| Crystal | Space group | System | Theory | Remark | Result | measured |
|---|---|---|---|---|---|---|
| Na₂H₄AlO₄Cl | P4/nmm | neutral sodium vacancy (V_Na), relative to the pure elements, supercell of 48 atoms | LDA | doubtful: it includes the strain energy of another functional's geometry | defect formation energy 5.5 eV | - |
| half-Heusler ThRhSb | - | (110) face, d_slab = 11.7 Å | r²SCAN | - | electron affinity χ 3.3 eV | - |
| ordered Sr₃As₀.₅P₁.₅ | Cm | - | PET-OMAD-S (machine-learned potential) | - | mean atomic volume 30 Å3/atom | - |
| Hf₂Nb₂S₇Te | Cm | nitrogen dopant on a sulfur site (N_S) (site 2 of 7), 1 in every 14 substituted | HSE06+D3(BJ) | - | density of states within about 0.4 eV of the Fermi energy 0.300 states/eV per atom | - |
| Ta₃W₅ | Im-3m | neutral tungsten vacancy (V_W) (next to 6 Ta and 2 W), W-rich limit, 32-atom supercell | HSE | doubtful: it includes the strain energy of another functional's geometry | defect formation energy 4.0 eV | - |
| BaAg2VSe4 | I222 | - | SevenNet-l3i5 (machine-learned potential) | - | maximum zone-centre vibrational frequency of the computational cell 318.1 cm-1 | - |
| Pb₇S₂Se₅ | C2/m | neutral lead vacancy (V_Pb) (site 1 of 4), relative to the pure elements, supercell of 42 atoms | r2SCAN+rVV10 | - | defect formation energy 2.5 eV | - |
| LiBaInCl₆ | P312 | neutral chlorine self-interstitial (Clᵢ), relative to the pure elements, supercell of 27 atoms | SCAN+rVV10 | doubtful: it includes the strain energy of another functional's geometry | defect formation energy 0.4 eV | - |
| TiNb2Mo6 | P-1 | (010) surface, 13.3 Å film | mTASK | - | density of states within about 0.2 eV of the Fermi energy 0.702 states/eV per atom | - |
| Ba₂Ag₃Al₄Sn | P-4m2 | - | r2SCAN+SOC | - | density of states within about 0.4 eV of the Fermi energy 0.508 states/eV per atom | - |
| NbRhPtPd | I-4m2 | - | r²SCAN | - | lattice parameter a 3.946 Å; c-axis length 7.785 Å | - |
| PbGe₂F₆ | C2/m | neutral fluorine vacancy (V_F) (site 1 of 2), cell size N_atoms = 36 | r²SCAN | - | average outward displacement of the defect's nearest neighbors 0.308 Å; largest displacement magnitude among host-lattice atoms 1.267 Å | - |
| W₂Mo₃S₄Se₆ | Cm | - | PET-OMat-S+D3(BJ) (machine-learned potential) | - | mean atomic volume 19 Å3/atom | - |
| HfZr12Zn3 | P4/mmm | neutral C interstitial, 32-atom cell | SOGGA | - | density of states within about 0.4 eV of the Fermi energy 1.013 states/eV per atom | - |
| Mg₃Si₂ | P4₃2₁2 | - | GGA-PBEsol | without LO-TO splitting | highest optical phonon frequency at Γ 378 cm-1 | - |
| RbCrSnSe₄ | Pm | bismuth dopant on a tin site (Bi_Sn), 1 in every 4 substituted | r²SCAN | - | lattice parameter a 6.589 Å; b 3.867 Å; c-axis length 8.553 Å; average distance from the impurity site to the 6 nearest atoms 2.833 Å; atomic volume change ΔΩ/Ω0 1.180 % | - |
| In3GaTeSe3 | Cm | - | r2SCAN+D3(BJ) | - | hole effective mass mh* harmonically averaged over directions 0.127 mₑ | - |
| Cs₄HgP₂ | R-3m | neutral mercury antisite on the phosphorus site (Hg_P), relative to the pure elements, supercell of 28 atoms | HSE | doubtful: it includes the strain energy of another functional's geometry | defect formation energy 1.5 eV | - |
| 2H-tantalum(IV) sulfide | - | tin dopant on a tantalum site (Sn_Ta), 1 in every 8 substituted | optB88-vdW | doubtful: it includes the strain energy of another functional's geometry | substitutional energy 4.1 eV | - |
| HfZrNb₂Sn₂ | I4mm | neutral hafnium vacancy (V_Hf), relative to the pure elements, supercell of 30 atoms | AM05 | doubtful: it includes the strain energy of another functional's geometry | defect formation energy 2.8 eV | - |
| KCrO2 | P63/mmc | (11-20) surface, 7.6 Å film | r2SCAN+rVV10 | not the ground state | net magnetic moment μ 0.8 Bohr magnetons per atom | - |
| B20 PtAl | - | silver dopant on a platinum site (Ag_Pt), 1 in every 16 substituted | r²SCAN | - | substitutional energy 1.8 eV | - |
| ZrTaV4 | F-43m | neutral V-on-Ta antisite, 24-atom cell, from the pure elements | r²SCAN | - | defect formation energy 0.8 eV | - |
| WRh3 | Pm-3m | - | r²SCAN | - | mean atomic volume 14 Å3/atom | WRh3 (P63/mmc): volume = 14.00 Å³/atom (diffraction) |